Computed values

Compound & Symmetry & System & Method & Remark & Result & experiment \\
\hline
SnSi4C5 & P3m1 & - & PET-OMAD-S (machine-learned potential) & - & isotropic shear modulus μ (Hill approximation) 140.8 GPa; modulus of elasticity (Hill average) 339.5 GPa; C$_{11}$ 398.2 GPa; C$_{12}$ 102.0 GPa; C$_{13}$ 65.80 GPa; C$_{33}$ 466.5 GPa & - \\
Ir & P6$_3$/mmc & - & r²SCAN+rVV10 & - & volume 14.3 Å³/atom & Ir (Fm-3m): volume 14.15 Å³/atom (diffraction) \\
AsNa & P2$_1$2$_1$2$_1$ & 4 GPa & GGA-PBEsol & - & harmonic mean of the directional hole effective masses 0.600 m_e & - \\
GeSi$_3$ & R3m & - & HSE06@PBE & - & theoretical minimum direct band gap 1.772 eV & - \\
AlO$_3$Y & R32 & - & MACE-MPA-0+D3(BJ) (machine-learned potential) & - & isotropic shear modulus μ (Hill approximation) 78.51 GPa; modulus of elasticity (Hill average) 205.8 GPa; C$_{11}$ 317.8 GPa; C$_{12}$ 145.2 GPa; C$_{13}$ 122.2 GPa; C$_{33}$ 238.1 GPa & - \\
Sb & Pm-3m & - & GGA-PBEsol & doubtful & N(E) within ~0.2 eV of E$_F$ 0.493 states/eV per atom & - \\
VMoO5 & - & sheet, +2% uniaxial strain in its plane, at right angles to a shortest lattice vector, other dimensions held & HSE03 & doubtful & max. atomic spin moment m$_s$ 0.648 μ_B & - \\
Cd$_6$Mg$_2$S$_3$Se$_5$ & Cm & under biaxial strain of +2% in the (001) plane, other dimensions fixed & r²SCAN & - & electron band mass 0.15 m_e & - \\
GeO$_8$SiSn$_2$ & Pmmm & - & GGA-PBEsol & - & harmonic mean of the directional hole effective masses 1.409 m_e; energy relative to the ordered Imm2 structure 19.34 meV per atom & - \\
CsCl-type AlRh & - & 5 GPa & DFT-LDA & - & volume 12.6 Å³/atom & - \\
C$_2$CrTa & P4/mmm & - & GGA-PBE & - & magnetic moment 0.54 μB/atom & - \\
Cd2VPO7 & P21 & - & PBE+U & - & max. atomic spin moment m$_s$ 0.000 μ_B & - \\
Ba$_2$BiCu$_2$LaO$_7$ & Pmm2 & - & MACE-MPA-0 (machine-learned potential) & - & lowest ω$_{opt}$(Γ) (< 0 if imaginary) 40.86 cm⁻¹ & - \\
As$_2$GaIn$_3$Sb$_2$ & P$\bar{4}$m2 & - & GGA-PBE & - & a-axis lattice constant 4.464 Å; cell parameter along the c axis 12.61 Å; D$_{calc}$ 5.336 g/cm3; average nearest-neighbor distance ⟨d$_{NN}$⟩ 2.700 Å & - \\
CdCsN$_2$Y & P$\bar{4}$m2 & - & DFT-LDA & doubtful: the gap is so narrow that the bands may be inverted & electron band mass 0.25 m_e & - \\
Ca$_4$Cr$_3$MoO$_{12}$ & P1 & - & PBE+U & - & a-axis lattice constant 6.663 Å; b 6.680 Å; cell parameter along the c axis 6.687 Å & - \\
Pb2FeTaO6 & Pmm2 & -2% biaxial strain in the (010) plane & rSCAN & not the ground state & theoretical energy band gap 0.00 eV & - \\
Hf$_2$O$_8$TiV & Cm & +1.2% biaxial strain parallel to (001) & GGA-PBEsol & - & longest V bond length in the first coordination shell 1.664 Å; lattice strain Δd/d$_0$ of the (001) planes -0.686 % & - \\
příbramite (CuSbSe$_2$) & Pnma & -2% biaxial strain parallel to (010) & PW91 & - & volume 24.1 Å³/atom & - \\
Pt$_3$Sn$_2$Zn$_3$ & Pmm2 & -2% biaxial strain parallel to (010) & GGA-PBE & - & N(E) within ~0.2 eV of E$_F$ 0.343 states/eV per atom; average in-plane stress (σ$_{xx}$ + σ$_{yy}$)/2 (tensile > 0) -2.830 GPa & - \\
Hf2Zr3Ti3Si8 & Pmm2 & - & r²SCAN & - & volume 16.8 Å³/atom & - \\
In2GaAlAs4 & Cm & - & HSE & - & theoretical minimum direct band gap 1.049 eV & - \\
L21 AlTiZr$_2$ & - & constrained to the HfZr$_2$Al lattice & rSCAN & - & magnetic moment 0.63 μB/atom & - \\
Cl$_2$I$_2$MnNi & Cm & ε_[001] = +2.4%, uniaxial & DFT-LDA & - & max. atomic spin moment m$_s$ 4.368 μ_B; ΔE vs. the undeformed cell 2.500 meV per atom; uniaxial stress σ (positive in tension) 1.457 GPa & - \\
rutile (O$_2$Ti) & - & - & GGA-PBE & - & theoretical minimum direct band gap 1.851 eV & smallest direct gap 3.2 eV (rutile) \\
cubic AlLaO$_3$ & - & ε_[110] = +1%, uniaxial & HSE06@PBE & - & theoretical energy band gap 5.00 eV & unstrained AlLaO3 (amorphous): band gap 5.6 eV \\
O$_6$RuSnSr$_2$ & P4/mmm & 5 GPa & GGA-PBEsol & - & N(E) within ~0.2 eV of E$_F$ 0.397 states/eV per atom; max. atomic spin moment m$_s$ 0.001 μ_B & - \\
As$_3$F$_3$Y$_4$ & P2/m & - & SevenNet-0 (machine-learned potential) & - & isotropic shear modulus μ (Hill approximation) 21.68 GPa; modulus of elasticity (Hill average) 58.74 GPa & - \\
CdCuO2 & R3m & - & GGA-PBE & - & magnetic moment 0.13 μB/atom & - \\
monoclinic O$_2$Zr & P2$_1$/c & - & DFT-LDA & - & volume 11.2 Å³/atom & volume 11.88 Å³/atom (diffraction) \\
MgCdZn2O4 & P3m1 & - & GGA-PBEsol & - & harmonic mean of the directional hole effective masses 0.473 m_e & - \\
LuO$_3$Y & P3m1 & - & MACE-MPA-0 (machine-learned potential) & - & compression modulus 155 GPa & - \\